CsCu2Br3 (space group Cmcm, No. 63), -3.6% isotropic strain within the (001) plane by DFT (PBE) → lowest zone-center optical phonon frequency (negative if imaginary) -25.07 cm^-1, mean clamped-ion dielectric constant 3.621, n_∞ (orientational average) 1.903
ordered YGa0.5In0.5N2 (space group R3m, No. 160) by DFT (PBEsol) → lowest zone-center optical phonon frequency (negative if imaginary) 29.98 cm^-1
low cristobalite (silica) by DFT (PBE) → lowest zone-center optical phonon frequency (negative if imaginary) 38.76 cm^-1, mean clamped-ion dielectric constant 2.220 [observed: electronic permittivity = 2.211 (in the basal plane)]
ordered Ge0.5Si0.5O2 (space group P21, No. 4), -1.5% (001) biaxial strain, out-of-plane dimension fixed by PET-OMat-S (machine-learned potential) → lowest zone-center optical phonon frequency (negative if imaginary) 77.34 cm^-1
ordered Cd0.6Hg0.4Te (space group R3m, No. 160) by Stillinger-Weber (force field) → lowest zone-center optical phonon frequency (negative if imaginary) 24.79 cm^-1
2H-silver, +1.5% isotropic strain within the (0001) plane by EAM (force field) → lowest zone-center optical phonon frequency (negative if imaginary) 81.22 cm^-1
La3GeN3O2 (space group Fmm2, No. 42) by MACE-MPA-0 (machine-learned potential) → lowest zone-center optical phonon frequency (negative if imaginary) -70.34 cm^-1
GeC (space group P3m1), -4.5% biaxial strain in the (0001) plane by r2SCAN meta-GGA → lowest zone-center optical phonon frequency (negative if imaginary) 59.00 cm^-1, mean clamped-ion dielectric constant 7.260, n_∞ (orientational average) 2.694, optical birefringence (extraordinary minus ordinary) 0.170
LiGaAsCl (space group I212121, No. 24), -2% isotropic strain within the (010) plane by PET-MAD-S 1.6+D3(BJ) (machine-learned potential) → lowest zone-center optical phonon frequency (negative if imaginary) 86.86 cm^-1
WNi (space group P4/mmm), -1.2% biaxial strain in the (001) plane by DFT (PBEsol) → lowest zone-center optical phonon frequency (negative if imaginary) 175.5 cm^-1
WTiCSi (space group R3m, No. 160) by PET-MAD-S 1.6 (machine-learned potential) → lowest zone-center optical phonon frequency (negative if imaginary) 175.9 cm^-1
ScCuTe2 (space group P3m1, No. 156) by DFT (PBE) → lowest zone-center optical phonon frequency (negative if imaginary) 66.91 cm^-1
NbZrTiO6 (space group P3m1) by SevenNet-0 (machine-learned potential) → lowest zone-center optical phonon frequency (negative if imaginary) 94.16 cm^-1
ordered ZnS0.75Te0.25 (space group Cm, No. 8) by Stillinger-Weber (force field) → lowest zone-center optical phonon frequency (negative if imaginary) 83.35 cm^-1
ordered Ga0.5Al0.5P0.5Sb0.5 (space group R3m, No. 160) by DFT (PBE) → lowest zone-center optical phonon frequency (negative if imaginary) 70.85 cm^-1
Ti3AlO6 (space group R3, No. 146) by SevenNet-l3i5 (machine-learned potential) → lowest zone-center optical phonon frequency (negative if imaginary) 173.7 cm^-1
MgGeZnO3 (space group P3m1, No. 156) by MACE-MPA-0 (machine-learned potential) → lowest zone-center optical phonon frequency (negative if imaginary) 43.33 cm^-1
CaPbTe2 (space group P4/mmm, No. 123) by DFT (PBE) → lowest zone-center optical phonon frequency (negative if imaginary) 30.87 cm^-1
ordered Sc0.25Ga0.25Al0.5N (space group P2/m, No. 10) by PET-MAD-S 1.6 (machine-learned potential) → lowest zone-center optical phonon frequency (negative if imaginary) 154.2 cm^-1
ZrHfO4 (space group R-3m) by DFT (PBEsol) → lowest zone-center optical phonon frequency (negative if imaginary) 107.0 cm^-1, mean clamped-ion dielectric constant 5.585, n_∞ (orientational average) 2.363, optical birefringence (extraordinary minus ordinary) 0.002
SnF2 (stannous fluoride) (space group Fm-3m, No. 225), fixed PbF2 cell by DFT (PBEsol) → lowest zone-center optical phonon frequency (negative if imaginary) -66.10 cm^-1, mean clamped-ion dielectric constant 3.807, n_∞ (orientational average) 1.951, optical birefringence (extraordinary minus ordinary) 0.000
ordered CdTe0.75Se0.25 (space group P-43m, No. 215) by PET-OMat-S+D3(BJ) (machine-learned potential) → lowest zone-center optical phonon frequency (negative if imaginary) 27.82 cm^-1
Cd2ZnS2Se (space group I-4m2, No. 119), +1% (001) biaxial strain, out-of-plane dimension fixed by DFT (PBEsol) → lowest zone-center optical phonon frequency (negative if imaginary) 43.85 cm^-1
CdCl2-type nickel chloride, -1.5% isotropic strain within the (0001) plane by PBE+D3(BJ) → lowest zone-center optical phonon frequency (negative if imaginary) 170.2 cm^-1
ordered Hf0.5Zr0.5Se2 (space group I-4m2, No. 119), pressurized to 3 GPa by DFT (PBEsol) → lowest zone-center optical phonon frequency (negative if imaginary) 51.85 cm^-1
PbSnSbCl (space group R3m), -1% biaxial strain in the (0001) plane by DFT (PBEsol) → lowest zone-center optical phonon frequency (negative if imaginary) 60.00 cm^-1
Sc3In2Al3N8 (space group C2/m) by PET-OMat-S (machine-learned potential) → lowest zone-center optical phonon frequency (negative if imaginary) -185.1 cm^-1
LiYHfZrO6 (space group I-4) by SevenNet-l3i5 (machine-learned potential) → lowest zone-center optical phonon frequency (negative if imaginary) -245.7 cm^-1
BAs (space group P63/mmc), -1% biaxial strain in the (0001) plane by rev-vdW-DF2 → lowest zone-center optical phonon frequency (negative if imaginary) 25.32 cm^-1
zinc-blende GaSb (space group F-43m), +3% uniaxial strain along [110] by MACE-MPA-0 (machine-learned potential) → lowest zone-center optical phonon frequency (negative if imaginary) 193.6 cm^-1
ScInGa2O6 (space group R3, No. 146) by SevenNet-0 (machine-learned potential) → lowest zone-center optical phonon frequency (negative if imaginary) 135.3 cm^-1
Sb2Se3 (antimony selenide), two-dimensional crystal by DFT (PBEsol) → lowest zone-center optical phonon frequency (negative if imaginary) 52.60 cm^-1